Simulation summary

## SrSn3Ti4O12 (space group Amm2), -0.5% uniaxial strain along [010]
DFT-r2SCAN results
remark: doubtful
electron effective mass: 1.32 electron masses

## HgPb$_4$S$_5$ (space group No. 166)
MACE-MPA-0 (machine-learned potential) results
volume: 25.9 Å³ per atom

## Sr2CaMgCu4Sb4 (space group C2/m), -0.5% biaxial strain in the (001) plane
DFT-PBEsol results
volume: 22.7 Å³ per atom

## Na$_3$Te$_4$V (space group No. 217)
DFT-PBEsol results
longitudinal speed of sound in a polycrystal: 2.377 km/s
transverse speed of sound in a polycrystal: 0.902 km/s
elastic Debye temperature: 98.77 K

## C15 ScIr2 (space group Fd-3m), on the lattice of UIr2
DFT-r2SCAN results
bulk modulus: 172 GPa

## ordered Hf$_{0.2}$Ti$_{0.8}$W (space group No. 123)
DFT-PBEsol results
volume: 16.0 Å³ per atom

## ordered Hf$_{0.125}$Ti$_{0.875}$O$_2$ (space group No. 1), +2% [001] uniaxial strain
DFT-r2SCAN results
electron effective mass: 1.90 electron masses

## ordered VS$_{0.5}$Se$_{1.5}$ (space group No. 31), at the lattice parameters of Sn$_2$SSe$_3$
rev-vdW-DF2 results
density of states within about 0.4 eV of the Fermi level: 0.868 states/eV per atom
spin polarisation near the Fermi level: 69.62 %
largest spin moment on one atom: 1.435 μB

## BiCu$_2$LaO$_2$Se$_2$ (space group No. 35)
SevenNet-0 (machine-learned potential) results
shear modulus (Hill average): 25.21 GPa
Young's modulus (Hill average): 67.71 GPa
Poisson's ratio (Hill average): 0.343
longitudinal speed of sound in a polycrystal: 3.715 km/s
transverse speed of sound in a polycrystal: 1.815 km/s
elastic Debye temperature: 231.5 K

## Pb$_3$Si$_{13}$ (space group No. 160), at p = 4 GPa
DFT-PBEsol results
volume: 21.9 Å³ per atom

## 2H-CuO$_2$Y, (0001) in-plane biaxial strain of -1.5%
DFT-PBEsol results
median energy of the optical transitions: 6.166 eV
energy relative to the unstrained cell: 4.517 meV/atom
mean in-plane stress, positive in tension: -3.057 GPa

## CoFe$_3$Ni$_4$ (space group No. 123), at the lattice parameters of Fe$_3$CoPt$_4$
PBEsol+DMFT results
largest lasting moment of a d shell in the paramagnet: 2.717 μB
largest instantaneous moment of a d shell: 2.887 μB

## nitrogen (N) (space group No. 71), at p = 1.5 GPa
DD-r²SCANH results
calculated band gap: 13.73 eV
expt.: N2 (Pa-3): optical gap = 8.5 eV (film, 6 K, VUV absorption)

## PtS$_8$TiZr$_2$ (space group No. 10), +1.2% [010] uniaxial strain
mBEEF results
calculated smallest direct gap: 1.014 eV

## tin carbide (SnC) (space group No. 186), -0.8% [11-20] uniaxial strain
optB88-vdW results
hole mass (harmonic mean over directions): 0.263 m_e
energy relative to the unstrained cell: 0.753 meV/atom
uniaxial stress, positive in tension: -1.818 GPa

## thortveitite (Sc2Si2O7) (space group C2/m)
DFT-HSE06 results
calculated band gap: 6.39 eV

## Mg3BN3 (space group P4/mmm), -1% biaxial strain in the (001) plane
DFT (LDA) results
calculated band gap: 0.39 eV

## CrRh$_5$ (space group No. 123), +2.4% [100] uniaxial strain
MS-B86bl results
calculated band gap: 0.00 eV

## AlKO$_6$PbSn (space group No. 146)
DFT-r2SCAN results
formation energy: -1.89 eV per atom

## BFe$_6$Si$_2$ (space group No. 189), (0001) in-plane biaxial strain of -1.5%
DFT-r2SCAN results
volume: 10.6 Å³ per atom

## CoPdAuAgSn4 (space group Cm)
PET-OMat-S (machine-learned potential) results
bulk modulus: 79 GPa

## GeO$_5$Pb$_3$ (space group No. 215)
MACE-MPA-0 (machine-learned potential) results
lowest optical phonon at the zone centre (negative if imaginary): -155.1 cm⁻¹

## GaPt$_2$Sc$_3$ (space group No. 71), (010) in-plane biaxial strain of -0.5%
SevenNet-0 (machine-learned potential) results
energy relative to the unstrained cell: 0.292 meV/atom
mean in-plane stress, positive in tension: -0.488 GPa

## CuNa$_2$PS$_4$ (space group No. 121)
vdW-DF-cx results
volume: 22.0 Å³ per atom